Computed values

We ran r²SCAN+rVV10 on NaSiSe2 in P2/m and found that its G is 16 GPa and its Young's modulus E is 40 GPa. We ran an estimate of Ce³⁺'s light (PBEsol ΔSCF and a learned potential's force constants) on Ca3B2O6 in R-3c and found that its Ce(III) luminescence Stokes shift (est.) is 0.24 eV and its estimated PL linewidth of each Ce(III) doublet component at T = 300 K is 198 meV. When CsRh4Ga2Ge2 in I4/mmm is calculated with r²SCAN+rVV10, the average volume per atom is 19.5 Å³ per atom. We ran r²SCAN+rVV10 on Zn2NbTiZr8Sb4 in P42/mcm and found that its B_0 is 126 GPa. We ran DFT-r2SCAN on the (10-14) surface plane of BiScB2O6 in R-3 and found that its ionization potential is 6.49 eV. We ran band alignment in G0W0 (on r²SCAN's bands) on the (11-20) surface plane of LiBC in P63/mmc (remark: about 0.9 eV more on a face of like energy) and found that its G₀W₀ ionisation potential (IP) is 4.62 eV and its EA (G0W0) is 2.91 eV. When V4NaS8 in Cm is calculated with DFT-r2SCAN, the average volume per atom is 20.9 Å³ per atom. We ran DFT-r2SCAN on WAlBiO6 in Pna21 and found that its theoretical electronic band gap is 2.90 eV. When the (100) surface of YNi4In in F-43m is calculated with RPBE (remark: on (100), N next to Y, H to Ni and Y), the E_a(NH3(g) dissociative adsorption, RPBE) is 0.07 eV, the RPBE energy barrier for NH3 dissociation from the molecularly adsorbed state is 0.84 eV and the NH3 dissociation TS energy (RPBE) is 0.07 eV. When a nitrogen dopant on an oxygen site in Sn4TiZr3O12 in R-3 is calculated with the study of a defect (r²SCAN+rVV10, against HSE06's band edges, with one trapped carrier's self-interaction removed), the ΔH_f of the defect at E_F = E_VBM + E_g/2 in its most favorable growth limit is 1.48 eV. We ran DFT-r2SCAN on Co5Ga4Bi2 in C2/m and found that its maximum local magnetic moment is 0.89 μ_B, its saturation magnetization is 0.00 T and its spin polarization ratio at the Fermi energy (absolute value) is 0.00 %. We ran DFT-r2SCAN on Zr31CrO15N33 in P1 and found that its heat of formation is -2.30 eV per atom. When the (111) surface of CuScTiSe2S2 in P4122 is calculated with DFT-r2SCAN, the specific surface energy is 0.64 J/m^2. When the (011) surface of ScWOs in Imma is calculated with DFT-r2SCAN, the work function is 2.96 eV. We ran DFT-r2SCAN on YCu6Au6 in Immm and found that its heat of formation is -0.27 eV per atom. When the (02-21) surface of Ag4ScSn3Te8 in R-3m is calculated with DFT-r2SCAN, the specific surface energy is 0.33 J/m^2. When Zn3Ni4Ge in C2/m is calculated with DFT-r2SCAN, the B_0 is 170 GPa. We ran r²SCAN+rVV10 on ScGeSe3 in R-3 and found that its B_0 is 32 GPa. We ran DFT-r2SCAN on NaTcO3 in P21/m and found that its B_0 is 112 GPa. We ran DFT (r²SCAN) on NiAlO5As in C2/c (start: r²SCAN) and found that its r²SCAN bandgap before the G₀W₀ correction is 2.68 eV. We ran DFT-r2SCAN on Nb4Hf3Ba4O15 in P4/mmm and found that its heat of formation is -3.25 eV per atom. We ran evGW0 from r²SCAN on ilmenite CdSnO3 in R-3 and found that its E_g^dir (evGW₀) is 3.38 eV. Experiment gives it a band gap of 3.07 eV (ilmenite). When a neutral missing copper atom in Au3CuTh2 in P6/mmm (Cu-rich) is calculated with DFT-PBEsol, the formation energy is 1.03 eV. When CdMn2FeTe4 in I-42m is calculated with r²SCAN+rVV10, the B_0 is 44 GPa. When CoNiB2 in P21/m is calculated with DFT-r2SCAN, the heat of formation is -0.26 eV per atom. We ran DFT-r2SCAN on the (121) surface plane of CrAlFeO4 in Imma (remark: may be polar) and found that its specific surface energy is 1.54 J/m^2. When LiCuZnGeS4 in I-4 is calculated with DFT-r2SCAN, the heat of formation is -0.80 eV per atom. We ran DFT-r2SCAN on Al3Ni2MgLi in I4mm and found that its magnetic moment is 0.00 μ_B/atom. We ran DFT-r2SCAN on Y2C electride and found that its mean specific surface energy of the Wulff polyhedron is 0.98 J/m^2, its equilibrium crystal shape (ECS) flatness is 1.32, its particle elongation (Gibbs–Wulff construction) is 1 and its E_f of a 5 nm nanoparticle is -0.223 eV per atom. When Ir4Ge5 in P-4c2 is calculated with DFT-PBEsol, the heat of formation is -0.36 eV per atom. When BiSnPt6 in I4/mmm is calculated with DFT-r2SCAN, the theoretical electronic band gap is 0.00 eV. When PbO in C2/c is calculated with DFT-HSE06, the average volume per atom is 22.4 Å³ per atom. Measurements on PbO (P4/nmm) find a volume of 19.83 Å³/atom (295 K, diffraction).